Computed values

[PET-MAD-S 1.6+D3(BJ) (machine-learned potential)] InAl3Se4 (space group P63mc) (remark: without LO-TO splitting): highest zone-center phonon = 440 cm⁻¹
[PET-OMat-S (machine-learned potential)] Au2Hf (space group I4/mmm, no. 139) (remark: without LO-TO splitting): highest zone-center phonon = 141 cm⁻¹
[HSE06+D3] HfW2O8 (space group P-3m1) (remark: without LO-TO splitting): highest zone-center phonon = 1082 cm⁻¹
[PBEsol] AlGa2Sb3 (space group I-4m2, no. 119), uniaxial strain ε = +1.2% along [100] (remark: without LO-TO splitting): highest zone-center phonon = 324 cm⁻¹
[LDA] BiBr6CsPb (space group P312, no. 149) (remark: doubtful: it relaxed to a cell whose proportions differ from the given one's by over 8%; without LO-TO splitting): highest zone-center phonon = 152 cm⁻¹
[r2SCAN] Lu4MgN2Ti2Zn (space group I4/mmm, no. 139), lattice parameters set to Sc4Ti2MgZnN2 values (remark: without LO-TO splitting): highest zone-center phonon = 606 cm⁻¹
[GFN1-xTB (tight binding)] ordered Ge0.375Si0.625 (space group R3m, no. 160), uniaxial strain ε = +0.8% along [0001] (remark: without LO-TO splitting): highest zone-center phonon = 440 cm⁻¹
[PBEsol] CuMg2Sr (space group R3m, no. 160) (remark: without LO-TO splitting): highest zone-center phonon = 276 cm⁻¹
[HISS] As2Ge2NbTi (space group P4mm, no. 99) (remark: without LO-TO splitting): highest zone-center phonon = 315 cm⁻¹
[HSE03] copper selenophosphate (space group P-43m, no. 215), (001) biaxial strain, ε = +1% (remark: without LO-TO splitting): highest zone-center phonon = 370 cm⁻¹
[optB86b-vdW] NiRhSc2 (space group P4/mmm, no. 123) (remark: without LO-TO splitting): highest zone-center phonon = 304 cm⁻¹
[PET-MAD-S 1.6 (machine-learned potential)] CdCuLu (space group P6_3/mmc, no. 194) (remark: without LO-TO splitting): highest zone-center phonon = 175 cm⁻¹
[PET-OMat-S (machine-learned potential)] BrLiSZn (space group P3m1, no. 156) (remark: without LO-TO splitting): highest zone-center phonon = 375 cm⁻¹
[BEEF-vdW] HgTe (space group F-43m), -4.5% biaxial strain in the (001) plane, other dimensions held (remark: without LO-TO splitting): highest zone-center phonon = 116 cm⁻¹; vs measured: HgTe (zinc blende, F-43m): highest zone-centre phonon = 116 cm⁻¹ (film, 1.5 K, resonant Raman scattering)
[r2SCAN] MnPtNi2 (space group P4/mmm) (remark: without LO-TO splitting): highest zone-center phonon = 262 cm⁻¹
[SevenNet-l3i5 (machine-learned potential)] Co2CsO4Rb3 (space group Amm2, no. 38) (remark: without LO-TO splitting): highest zone-center phonon = 833 cm⁻¹
[r2SCAN] O4ScY (space group Cm, no. 8), ε_biax = +2% in the (010) plane, all other strains zero (remark: without LO-TO splitting): highest zone-center phonon = 896 cm⁻¹
[r2SCAN] ordered Sr0.75Ca0.25Br2 (space group I4/mmm, no. 139), uniaxial strain ε = -1.5% along [001] (remark: without LO-TO splitting): highest zone-center phonon = 154 cm⁻¹
[r2SCAN] AgAuC2Ir2Lu4 (space group I4/mmm, no. 139) (remark: without LO-TO splitting): highest zone-center phonon = 997 cm⁻¹
[r2SCAN] Au3Pt2 (space group R-3m, no. 166) (remark: without LO-TO splitting): highest zone-center phonon = 159 cm⁻¹
[PBEsol] CHf2N4 (space group P-3m1, no. 164) (remark: without LO-TO splitting): highest zone-center phonon = 2122 cm⁻¹
[HSE06] HfMoNi6 (space group P-6m2, no. 187) (remark: without LO-TO splitting): highest zone-center phonon = 273 cm⁻¹
[PET-OMat-S (machine-learned potential)] AsCdPt5 (space group P4/mmm, no. 123) (remark: without LO-TO splitting): highest zone-center phonon = 220 cm⁻¹
[PBEsol] Ca3Sc2O7 (space group I4/mmm) (remark: without LO-TO splitting): highest zone-center phonon = 625 cm⁻¹
[r2SCAN] ordered InP0.2Sb0.8 (space group I-4, no. 82) (remark: without LO-TO splitting): highest zone-center phonon = 295 cm⁻¹
[PBEsol] MnHfN2 (space group P3m1) (remark: without LO-TO splitting): highest zone-center phonon = 713 cm⁻¹
[PET-OMat-S (machine-learned potential)] AsAu4BiIn2 (space group I4/mmm, no. 139) (remark: doubtful: it relaxed to a cell whose proportions differ from the given one's by over 8%; without LO-TO splitting): highest zone-center phonon = 140 cm⁻¹
[r2SCAN] C3GeSi4 (space group I-42m, no. 121) (remark: without LO-TO splitting): highest zone-center phonon = 733 cm⁻¹
[HISS] AuKSe2 (space group P4/mbm, no. 127), (100) biaxial strain, ε = -3% (remark: without LO-TO splitting): highest zone-center phonon = 252 cm⁻¹; vs measured: unstrained AuKSe2 (P4/mbm): highest zone-centre phonon = 231 cm⁻¹ (far-infrared absorption)
[r2SCAN] C2Ge5Si6Sn (space group R3m, no. 160) (remark: without LO-TO splitting): highest zone-center phonon = 743 cm⁻¹
[rVV10] F6Ge4S (space group R3, no. 146), at a pressure of 1.5 GPa (remark: without LO-TO splitting): highest zone-center phonon = 428 cm⁻¹
[MACE-MPA-0 (machine-learned potential)] AuCaPbZn2 (space group I4mm, no. 107) (remark: without LO-TO splitting): highest zone-center phonon = 141 cm⁻¹